First-principles data

With MACE-MPA-0 (machine-learned potential), we obtain for Cu5Ge (C2/m) (-3.6% biaxial strain in the (100) plane, other dimensions held) an energy relative to the unstrained cell of 32.62 meV/atom and a mean in-plane stress, positive in tension of -13.03 GPa. Experimentally, unstrained C7H5NO5 (P-1) has a volume of 10.21 Å³/atom (298 K, diffraction). With r2SCAN+D3(BJ)-ATM, we obtain for C₇H₅NO₅ (P1̄, #2) (-1.5% (001) biaxial strain) a volume of 9.6 Å³ per atom. Calculations on C₂CuN₂Se₂ (C2/m, #12) (at 1 GPa) with LDA yield a volume of 15.9 Å³ per atom. With PBEsol+DMFT, we obtain for the Zr-Ni-Al compound ZrNi₂Al₅ (I4/mmm, #139) a largest lasting moment of a d shell in the paramagnet of 0.028 μB, a largest instantaneous moment of a d shell of 0.924 μB and a mass enhancement of the quasiparticles of 1.074. Calculations on CsRbVF₂Br₄ (I4̄m2, #119) with DD-r2SCANH yield a net moment of 0.11 μB per atom. Calculations on the Fe-Co-Ni compound Fe₂CoNi₄ (Imm2, #44) with HSE06 yield a density of states within about 0.2 eV of the Fermi level of 0.321 states/eV per atom, a spin polarisation near the Fermi level of -40.99 % and a largest spin moment on one atom of 3.276 μB. Calculations on CsNa₂SbSe₄ (I4̄2m, #121) (uniaxial strain ε = -0.8% along [100]) with MACE-MPA-0 (machine-learned potential) yield an energy relative to the unstrained cell of 0.167 meV/atom and a uniaxial stress, positive in tension of -0.188 GPa. Experiment gives TiS2 (P-3m1) a bulk modulus of 45.9 GPa (by x-ray diffraction under pressure). Calculations on titanium disulfide (P6₃mc, #186) with LDA yield a bulk modulus of 51 GPa. Calculations on the Hf-Mo-Ir compound Hf₄MoIr₃ (I4/mmm, #139) with HSE06 yield an energy of formation of -0.92 eV per atom. With r2SCAN, we obtain for calcium scandium hafnium oxide (CaSc₂HfO₆) (P6̄m2, #187) a volume of 13.3 Å³ per atom. Calculations on MgHg₃Se₃Te (P3m1, #156) with r2SCAN yield an elastic constant C44 of 11.61 GPa, a Poisson's ratio (Hill average) of 0.366, a longitudinal speed of sound in a polycrystal of 3.083 km/s, a transverse speed of sound in a polycrystal of 1.417 km/s and an elastic Debye temperature of 152.5 K. Calculations on the Sc-Ni-Zn compound ScNi₄Zn (F4̄3m, #216) with LDA yield a density of states within about 0.2 eV of the Fermi level of 0.640 states/eV per atom. Calculations on Ga₃Al₂P₄As (R3m, #160) (under biaxial strain of +1.5% in the (0001) plane, other dimensions fixed) with PBEsol (remark: doubtful) yield a mean electron mass of 0.36 electron masses. With EAM (force field), we obtain for Mg2Al (Cmcm) a bulk modulus of 51 GPa. With PET-MAD-S 1.6 (machine-learned potential), we obtain for Ga₆P₂AsSb₃ (P3m1, #156) a volume of 24.9 Å³ per atom. With rev-vdW-DF2, we obtain for AsI₂ (P1̄, #2) a lattice constant b of 7.006 Å, a lattice constant c of 7.536 Å, a density of 4.926 g/cm³ and a mean distance to the nearest neighbour of 2.606 Å. With SevenNet-0 (machine-learned potential), we obtain for the Mn-Fe-Ni compound MnFe₃Ni₃ (R3m, #160) a volume of 10.8 Å³ per atom. Calculations on MgBeSi₂P₄ (I4̄, #82) with PBEsol yield a volume of 18.6 Å³ per atom. Calculations on Ga4As3Bi (Amm2) (Imm2 order) with r2SCAN yield a volume of 24.9 Å³ per atom. In experiments on unstrained ZnO (wurtzite, P63mc), the hole mass is 0.59 m_e (single value). Calculations on wurtzite zinc oxide (shear strain of +0.75% between the [112̄0] and [11̄00] directions) with PBEsol yield a hole mass (harmonic mean over directions) of 0.420 m_e, an energy relative to the unstrained cell of 0.079 meV/atom and a shear stress of 0.286 GPa. Calculations on In2Ti2O7 (C2/m) with vdW-DF yield a calculated smallest direct gap of 2.841 eV. Calculations on rubidium uranium bromide (Rb₂UBr₆) (Fm3̄m, #225) (+4.5% (001) biaxial strain) with PBEsol+SOC yield a largest spin moment on one atom of 1.659 μB and a largest orbital moment on one atom, in size of 3.396 μB. With r2SCAN, we obtain for Ti3SnO8 (P2) (+1.5% uniaxial strain along [100]) a lattice constant a of 4.673 Å, a lattice constant b of 5.559 Å, a lattice constant c of 4.960 Å, a density of 5.030 g/cm³, a mean distance to the nearest neighbour of 1.908 Å and a shortest distance from Ti to its first shell of neighbours of 1.864 Å. Calculations on Po₃As₂ (R3̄m, #166) with r2SCAN+D3(BJ) yield a calculated band gap of 0.00 eV.